DFT results

Crystal  Symmetry  System  experimental value  Theory  Remark  Result
MgSc4Ag5  P4/mmm  -  -  r2SCAN+D3(BJ)  -  D(E) averaged from about 0.4 eV below to about 0.4 eV above E$_{F}$ 0.747 states/eV per atom
Cu$_{6}$AgIr  P4/mmm  neutral point defect Cu$_\text{Ag}$, 32-site supercell  -  DFT-r2SCAN  -  D(E) averaged from about 0.4 eV below to about 0.4 eV above E$_{F}$ 0.566 states/eV per atom
Sb$_{3}$Se$_{4}$  R$\bar{3}$m  neutral point defect v$_\text{Se}$ (3-fold site), 49-site supercell  -  rVV10  -  D(E) averaged from about 0.4 eV below to about 0.4 eV above E$_{F}$ 0.397 states/eV per atom
gamma AlTi  -  point defect Rh$_\text{Ti}$, 12.5% Rh-doped  -  SCAN+rVV10  -  D(E) averaged from about 0.4 eV below to about 0.4 eV above E$_{F}$ 0.820 states/eV per atom
CuPd$_{6}$Nb  P4/mmm  -  -  DFT (LDA)  -  D(E) averaged from about 0.4 eV below to about 0.4 eV above E$_{F}$ 0.768 states/eV per atom
Al$_{8}$Ir$_{2}$W  Immm  -  -  TM  -  D(E) averaged from about 0.4 eV below to about 0.4 eV above E$_{F}$ 0.265 states/eV per atom
Ni6CuAgSnPb11  Pm  -  -  DFT-r2SCAN  -  D(E) averaged from about 0.4 eV below to about 0.4 eV above E$_{F}$ 0.488 states/eV per atom; energy relative to the composition-weighted average of Ni$_{6}$Cu$_{2}$SnPb$_{11}$ and Ni$_{6}$Ag$_{2}$SnPb$_{11}$ in their Pm forms 3.042 meV atom⁻¹
Bi$_{2}$TiHf$_{3}$P$_{2}$  P3m1  point defect O$_\text{P}$ (next to 3 Hf and 3 Ti), 12.5% O-doped  -  TASK  -  D(E) averaged from about 0.4 eV below to about 0.4 eV above E$_{F}$ 0.328 states/eV per atom
Cu$_{3}$GaOs$_{4}$La$_{2}$C$_{2}$  I4mm  -  -  DFT-r2SCAN  -  D(E) averaged from about 0.4 eV below to about 0.4 eV above E$_{F}$ 0.567 states/eV per atom
BiPt$_{14}$Si$_{20}$  P1  distant dopant pair  -  DFT-r2SCAN  -  D(E) averaged from about 0.4 eV below to about 0.4 eV above E$_{F}$ 0.247 states/eV per atom
L21 FeCo$_{2}$Si  -  -  ordered moment = 2.6 μB (L2_1 full Heusler, for Fe, 300 K, XMCD at L2)  DFT-r2SCAN  -  D(E) averaged from about 0.4 eV below to about 0.4 eV above E$_{F}$ 0.335 states/eV per atom; spin polarization around the Fermi energy -14.93 %; maximum local spin moment 3.090 Bohr magnetons
Zr$_{4}$MgN$_{5}$  I4/m  point defect C$_\text{N}$ (next to 2 Mg and 4 Zr), substitution level 1/15  -  LAK  -  D(E) averaged from about 0.4 eV below to about 0.4 eV above E$_{F}$ 0.216 states/eV per atom
InPd$_{4}$Y$_{5}$  P4/mmm  point defect Ca$_\text{Y}$ (14-fold site), substitution level 1/20  -  DFT-PBEsol  -  D(E) averaged from about 0.4 eV below to about 0.4 eV above E$_{F}$ 0.649 states/eV per atom
MoW$_{3}$Ta$_{3}$  R3m  point defect Cr$_\text{Mo}$, substitution level 1/4  -  DFT-r2SCAN  -  D(E) averaged from about 0.4 eV below to about 0.4 eV above E$_{F}$ 0.606 states/eV per atom
Ni$_{2}$Pt  C2/m  point defect Pd$_\text{Ni}$ (next to 8 Ni and 4 Pt), substitution level 1/24  -  DFT-PBEsol  -  D(E) averaged from about 0.4 eV below to about 0.4 eV above E$_{F}$ 1.496 states/eV per atom; spin polarization around the Fermi energy -45.19 %; total spin magnetic moment of the cell 19.9 Bohr magnetons; maximum local spin moment 0.729 Bohr magnetons
CrMo$_{2}$WN$_{4}$  P3m1  point defect C$_\text{N}$ (site 5 of 8), 12.5% C-doped  -  DFT-r2SCAN  doubtful: the average over energy may be far from the value at the Fermi level itself, and can even change the other way  D(E) averaged from about 0.4 eV below to about 0.4 eV above E$_{F}$ 0.394 states/eV per atom
NiCoSi$_{4}$  Pmmn  point defect Ru$_\text{Co}$, substitution level 1/4  -  rSCAN  -  D(E) averaged from about 0.4 eV below to about 0.4 eV above E$_{F}$ 0.218 states/eV per atom
AlCa$_{2}$O$_{4}$  I4/mmm  -  -  DFT-r2SCAN  -  D(E) averaged from about 0.4 eV below to about 0.4 eV above E$_{F}$ 0.725 states/eV per atom
InPd$_{12}$Y$_{3}$  P4/mmm  point defect Hf$_\text{Y}$ (site 2 of 2), substitution level 1/6  -  DFT-PBEsol  -  D(E) averaged from about 0.4 eV below to about 0.4 eV above E$_{F}$ 0.611 states/eV per atom
Sn$_{2}$AlMgSr  I$\bar{4}$m2  point defect Sb$_\text{Sn}$, substitution level 1/10  -  DFT-r2SCAN  -  D(E) averaged from about 0.4 eV below to about 0.4 eV above E$_{F}$ 0.314 states/eV per atom
Zr5Ge3O  P63/mcm  neutral Zr vacancy (17-fold site), 36-atom cell  -  DFT-HSE06  -  D(E) averaged from about 0.4 eV below to about 0.4 eV above E$_{F}$ 0.327 states/eV per atom
La2Y3ScTe6  P-1  neutral Sc-on-Y antisite (site 1 of 2), 36-atom cell  -  DFT-r2SCAN  -  D(E) averaged from about 0.4 eV below to about 0.4 eV above E$_{F}$ 0.723 states/eV per atom
ZrHfAsP  P$\bar{6}$m2  point defect Cl$_\text{P}$, substitution level 1/8  -  SG4  -  D(E) averaged from about 0.4 eV below to about 0.4 eV above E$_{F}$ 0.325 states/eV per atom
Ba5Sn2Bi  I4/mcm  neutral Sn vacancy, 32-atom cell  -  DFT-HSE06  -  D(E) averaged from about 0.4 eV below to about 0.4 eV above E$_{F}$ 0.483 states/eV per atom